Calculated properties

Mg-Sc-Ag compound MgSc3Ag2 in P4/mmm, no. 123 | DFT (LDA) | heat of formation: -0.2 eV/atom
Si5C in P-6m2, no. 187, -2% uniaxial strain along [1-100] | DFT-r2SCAN | calculated band gap: 0.0 eV
aluminum selenide (Al2Se5) in I4/m, no. 87 | MS-PBEl | volume per atom: 27 A^3/atom
BaSb2O6 in P4/mmm, -1% biaxial strain in the (001) plane | DFT-r2SCAN | volume per atom: 14 A^3/atom [experiment: unstrained BaSb2O6 (P-31m): volume = 15.59 Å³/atom (294 K, diffraction)]
InGaPSb in Cc, no. 9 | DFT-PBEsol | highest zone-center phonon frequency of the computed cell: 344.9 cm^-1 | enthalpy of mixing ΔH_mix from the I-42d end members In2PSb and Ga2PSb: 6.293 meV atom⁻¹
Ca2BN2Cl in R-3m | DFT-r2SCAN | heat of formation: -1.8 eV/atom
lanthanum scandate (LaScO3) in Imma, no. 74 | mBJ | calculated band gap: 4.4 eV [experiment: LaScO3 (Pnma): band gap = 6.0 eV (onset of optical conductivity)]
ScFeO3 in Amm2 | DFT-PBEsol (remark: not the ground state) | heat of formation: -2.3 eV/atom
sodium chromium titanium sulfide (NaCrTiS4) in Cm, no. 8, at 5 GPa | DFT-HSE06 | max. atomic spin moment m_s: 2.870 μB
LiMgPdSn in F-43m | OFR2 | volume per atom: 17 A^3/atom [experiment: volume = 16.54 Å³/atom (diffraction)]
IrAl in P4/mmm | PET-OMat-S (machine-learned potential) | heat of formation: -1.0 eV/atom [experiment: IrAl (Pm-3m): formation enthalpy = -185 kJ/mol (give or take 0.018, by direct synthesis calorimetry)]
platinum (Pt) in I4/mmm, no. 139 | WC | volume per atom: 15 A^3/atom [experiment: Pt (Fm-3m): volume = 15.08 Å³/atom (diffraction)]
Ta4CP2N in P-3m1, on the lattice of V4CP2N | vdW-DF3-opt2 | electronic DOS in a window of about ±0.2 eV centered on the Fermi energy: 0.380 states/eV per atom
rock-salt thorium mononitride in Fm-3m, no. 225 | DFT-r2SCAN | elastic modulus C44: 77.71 GPa | Poisson's ratio ν_H in the Hill approximation: 0.291 | longitudinal sound velocity v_l (polycrystalline): 5.104 km s⁻¹ | isotropic aggregate V_S: 2.772 km s⁻¹ | Debye characteristic temperature from elastic data: 356.2 K [experiment: Debye temperature = 284 K (calorimetric)]
MnCo2Sn4 in R-3m | DFT-HSE06 | lowest optical-branch frequency at the BZ center (negative for an imaginary mode): 107.7 cm^-1
LaPbSbO6 in P312, no. 149 | PET-MAD-S 1.6 (machine-learned potential) | elastic modulus C44: 56.50 GPa | Poisson's ratio ν_H in the Hill approximation: 0.321 | longitudinal sound velocity v_l (polycrystalline): 5.263 km s⁻¹ | isotropic aggregate V_S: 2.703 km s⁻¹ | Debye characteristic temperature from elastic data: 366.0 K
stannite-type Cu2HgGeS4 | DFT-HSE06 | calculated minimum direct band gap: 1.088 eV [experiment: Cu2HgGeS4 (high-temperature orthorhombic, Pmn21): band gap = 1.6 eV]
Ca2La4Sn2ON in I4/mmm, no. 139 | DFT-r2SCAN | volume per atom: 25 A^3/atom
HfZrTiTe6 in P312 | rVV10 | electronic DOS in a window of about ±0.4 eV centered on the Fermi energy: 0.482 states/eV per atom | highest zone-center phonon frequency of the computed cell: 212.9 cm^-1
lanthanum titanium telluride (La2TiTe) in R-3m, no. 166, on the lattice of La2IrTe | DFT-PBEsol | total magnetic moment per atom: 0.5 μB/atom
HgCd3S2Te2 in P3m1 | DFT-HSE06 | calculated band gap: 0.5 eV
Al3NAs2 in I-4m2, no. 119 | PET-OMat-S (machine-learned potential) | heat of formation: -0.5 eV/atom
lead zinc sulfide (Pb2ZnS3) in Immm, no. 71, on the lattice of Pb2CdS3 | HISS | calculated minimum direct band gap: 1.905 eV
Cd2SeTe in P3m1, no. 156 | DFT-HSE06 | calculated band gap: 1.0 eV